DFT results

Q: What does DFT-r2SCAN give for LiVOsPb (space group No. 216) (remark: doubtful: two programs disagree under PBEsol)?
A: The mean κ_lat (T = 300 K) is 3.410 W/m·K and the average κL at 300 K (isotopically pure) is 3.422 W/m·K.

Q: What does PET-OMat-S (machine-learned potential) give for MgTe (space group R3m)?
A: The mean κ_lat (T = 300 K) is 10.42 W/m·K, the lattice contribution to the thermal conductivity normal to the c axis at 300 K is 10.47 W/m·K, the lattice thermal conductivity in the c direction at 300 K is 10.31 W/m·K and the average κL at 300 K (isotopically pure) is 10.79 W/m·K.

Measurements on ZnS (F-43m) at ambient pressure find a thermal conductivity of 27 W/(m K) (300 K). Measurements on ZnS (cubic, F-43m) find a thermal conductivity of 27 W/(m K) (single crystal, undoped). Measurements on ZnS (wurtzite, P63mc) at ambient pressure find a thermal conductivity of 27 W/(m K) (in the basal plane).
Q: What does DFT-r2SCAN give for 4H-ZnS (space group P63mc) (at 5 GPa)?
A: The mean κ_lat (T = 300 K) is 31.21 W/m·K, the lattice contribution to the thermal conductivity normal to the c axis at 300 K is 33.08 W/m·K, the lattice thermal conductivity in the c direction at 300 K is 27.49 W/m·K and the average κL at 300 K (isotopically pure) is 35.97 W/m·K.

Measurements on unstrained CuInSe2 (I-42d) find a thermal conductivity of 0.086 W/(cm K), or 8.6 W/(m K) (273 K). Measurements on unstrained CuInSe2 (chalcopyrite, I-42d) find a thermal conductivity of 3.7 W/(m K) (300 K).
Task: estimate the DFT-r2SCAN result for CuAu-type copper indium diselenide (under biaxial strain of +3% in the (001) plane).
Answer: mean κ_lat (T = 300 K) 6.736 W/m·K, lattice contribution to the thermal conductivity normal to the c axis at 300 K 7.147 W/m·K, lattice thermal conductivity in the c direction at 300 K 5.914 W/m·K and average κL at 300 K (isotopically pure) 6.780 W/m·K

When SiC (P63mc) is measured, the thermal conductivity is 4.9 W/(cm K) (6H, 298 K), the thermal conductivity is 490 W/(m K) (6H, single crystal, in the basal plane, 300 K, high purity) and the thermal conductivity is 273 W/(m K) (6H, single crystal, along c, 300 K, semi-insulating).
Q: What does PET-OMat-S (machine-learned potential) give for moissanite-6H (silicon carbide)?
A: The mean κ_lat (T = 300 K) is 315.2 W/m·K, the lattice contribution to the thermal conductivity normal to the c axis at 300 K is 348.8 W/m·K, the lattice thermal conductivity in the c direction at 300 K is 248.1 W/m·K and the average κL at 300 K (isotopically pure) is 353.7 W/m·K.

Q: What does PET-OMAD-S (machine-learned potential) give for ordered Mg0.5Zn0.5Se (space group No. 115) ((3+3) SL)?
A: The mean κ_lat (T = 300 K) is 9.664 W/m·K, the lattice contribution to the thermal conductivity normal to the c axis at 300 K is 10.88 W/m·K, the lattice thermal conductivity in the c direction at 300 K is 7.235 W/m·K and the average κL at 300 K (isotopically pure) is 10.09 W/m·K.

Q: What does PET-OMAD-S (machine-learned potential) give for MgZn2SSe2 (space group No. 119) (under biaxial strain of +2% in the (100) plane)?
A: The mean κ_lat (T = 300 K) is 11.36 W/m·K, the lattice contribution to the thermal conductivity normal to the c axis at 300 K is 13.00 W/m·K and the average κL at 300 K (isotopically pure) is 11.82 W/m·K.

Experimentally, unstrained ZnTe (F-43m) has a thermal conductivity of 18 W/(m K) (300 K). Experimentally, unstrained ZnTe (cubic, F-43m) has a thermal conductivity of 0.18 W/(cm K) (300 K).
Task: estimate the PET-OMat-S (machine-learned potential) result for wurtzite zinc telluride (applied [1-100]–[11-20] shear of +2.25%).
Answer: mean κ_lat (T = 300 K) 12.79 W/m·K, lattice contribution to the thermal conductivity normal to the c axis at 300 K 12.72 W/m·K, lattice thermal conductivity in the c direction at 300 K 12.95 W/m·K and average κL at 300 K (isotopically pure) 13.19 W/m·K

Q: What does DFT-PBEsol give for SrLa2O4 (space group Fd-3m) (remark: doubtful)?
A: The mean κ_lat (T = 300 K) is 7.560 W/m·K and the average κL at 300 K (isotopically pure) is 7.567 W/m·K.

In experiments on BeO (P63mc), the thermal conductivity is 209 W/(m K) (311 K), the thermal conductivity is 370 W/(m K) (bromellite, in the basal plane) and the thermal conductivity is 272 W/(m K) (ceramic, 300 K, 2% porosity).
Task: estimate the PET-OMat-S+D3(BJ) (machine-learned potential) result for alpha-beryllium oxide.
Answer: mean κ_lat (T = 300 K) 353.8 W/m·K, lattice contribution to the thermal conductivity normal to the c axis at 300 K 355.3 W/m·K, lattice thermal conductivity in the c direction at 300 K 350.8 W/m·K and average κL at 300 K (isotopically pure) 360.7 W/m·K

Q: What does DFT-r2SCAN give for Zn3S2Te (space group I-4m2)?
A: The mean κ_lat (T = 300 K) is 12.25 W/m·K, the lattice contribution to the thermal conductivity normal to the c axis at 300 K is 13.97 W/m·K and the average κL at 300 K (isotopically pure) is 12.92 W/m·K.

Q: What does DFT-PBEsol give for AlVO4 (space group Cmcm)?
A: The mean κ_lat (T = 300 K) is 20.66 W/m·K and the average κL at 300 K (isotopically pure) is 20.69 W/m·K.